First-principles data

compound & space group & system & theory & remark & result & experiment \\
\hline
Ca$_{7}$MgO$_{88}$Ta$_{32}$ & No. 149 & treated as non-magnetic & DFT-r2SCAN & - & formation energy per atom -3.20 eV per atom & - \\
CaCu$_{9}$Sn$_{4}$ (001) & No. 140 & - & DFT-r2SCAN & - & surface energy γ 0.81 J/m^2 & - \\
Ga$_{6}$O$_{14}$Sr$_{5}$ & No. 14 & Zr on the Sr site & the study of a defect (r2SCAN, against HSE06's band edges) & - & defect formation energy E$_{f}$ (E$_{F}$ at midgap, most favorable chemical potentials) 0.69 eV & - \\
B$_{6}$V$_{5}$ & No. 65 & treated as non-magnetic & DFT-r2SCAN & - & volumetric mass density 5.59 g/cm³; E$_{coh}$ per atom 6.39 eV per atom; electronic DOS g(E$_{F}$) 0.342 per eV per atom & - \\
F$_{11}$Li$_{4}$Mn$_{3}$O & No. 1 & - & r2SCAN+U & - & maximum local moment m$_{max}$ 3.37 μ_B; μ_0M_s 0.00 T; E(lowest non-FM order) − E(FM) -1 meV per magnetic atom & - \\
CuPt-ordered InGaP2 & R3m & - & DFT-HSE06 & - & formation energy per atom -0.39 eV per atom & - \\
Nb$_{2}$SeTe$_{2}$ & No. 12 & - & DFT-r2SCAN & - & volumetric mass density 7.30 g/cm³; formation energy ΔE$_{cp}$ relative to the most competing phases 30 meV/atom; E$_{coh}$ per atom 4.68 eV per atom; electronic DOS g(E$_{F}$) 0.32 per eV per atom & - \\
As$_{3}$Ge$_{2}$Sn (01$\bar{1}$2) & No. 164 & - & optB86b-vdW & - & surface energy γ 0.52 J/m^2 & - \\
AlSbTeZn & No. 160 & - & G₀W₀@r2SCAN (with r2SCAN's spin-orbit coupling added) & - & calculated G0W0+SOC direct band gap 2.06 eV; calculated offset of the smallest direct gap above the band gap in G0W0 with SOC 0.00 eV & - \\
M'-YTaO4 & P2/c & W on Ta's site & r2SCAN, against HSE06's band edges & - & donor ionisation energy (E$_{C}$ − E$_{D}$) 1.83 eV; acceptor level above the VBM 4.72 eV; depth of the defect's deepest level from the nearer band edge 1.83 eV & - \\
Cu2Al3 & P-3m1 & - & DFT-r2SCAN & - & bulk elastic modulus 117 GPa & - \\
C$_{3}$HfZr$_{2}$ & No. 164 & Ni in an interstitial position & DFT-r2SCAN & - & binding energy E$_{b}$ of one inserted Ni atom -4.30 eV; change in cell volume induced by one extra nickel atom 14.6 Å^3; M$_{tot}$(host cell + one Ni atom) − M$_{tot}$(host cell) 0.00 μ_B & - \\
F$_{5}$Sr$_{2}$ (010) & No. 72 & - & r2SCAN+rVV10 & - & ionization energy 8.30 eV & - \\
GaAs (gallium arsenide) & - & - & DFT-HSE06 & - & calculated band gap 1.44 eV & band gap 1.42 eV (zincblende, 300 K, spectroscopic ellipsometry) \\
Ni8ZnSi2 & Immm & (121) surface, no spin & DFT-r2SCAN & - & workfunction 4.66 eV & - \\
BiScSe3 & P21/m & - & r2SCANh & - & atomic volume 28.0 Å3/atom & - \\
Al$_{3}$FeO$_{8}$Sr$_{2}$ & No. 4 & - & r2SCAN+U & the magnetic order is undecided & net spin moment 0.00 μB/atom & - \\
Pd$_{2}$TeTl & No. 57 & - & r2SCAN+rVV10 & - & formation energy of the most stable exchange antisite pair -0.26 eV & - \\
HfTi2Ge & Cmcm & (001) surface & DFT-PBEsol & - & workfunction 3.92 eV & - \\
Tl$_{2}$O (thallium(I) oxide) & No. 166 & (0001) surface plane & HSE06, as a correction to r2SCAN+rVV10 & - & E$_{vac}$ − E$_{VBM}$ (HSE06) 4.92 eV; electron affinity (EA) from the HSE06 hybrid functional 3.85 eV & - \\
GeNiPt$_{2}$ & No. 139 & - & DFT-r2SCAN & - & volumetric mass density 15.64 g/cm³; formation energy ΔE$_{cp}$ relative to the most competing phases 116 meV/atom; E$_{coh}$ per atom 5.19 eV per atom; electronic DOS g(E$_{F}$) 0.49 per eV per atom & - \\
ScHf5N6 & C2/m & neutral N vacancy & DFT-r2SCAN & - & ΔM$_{tot}$ per vacancy 0.00 μ_B & - \\
GeTbZn & No. 194 & - & DFT-r2SCAN & - & average energy of a set of vacancies 1.59 eV & - \\
Ag$_{4}$Al$_{2}$Zn$_{3}$ (001) & No. 2 & slab: large & DFT-r2SCAN & - & ΔE$_{ads}$(OH) at the r²SCAN level -0.83 eV & - \\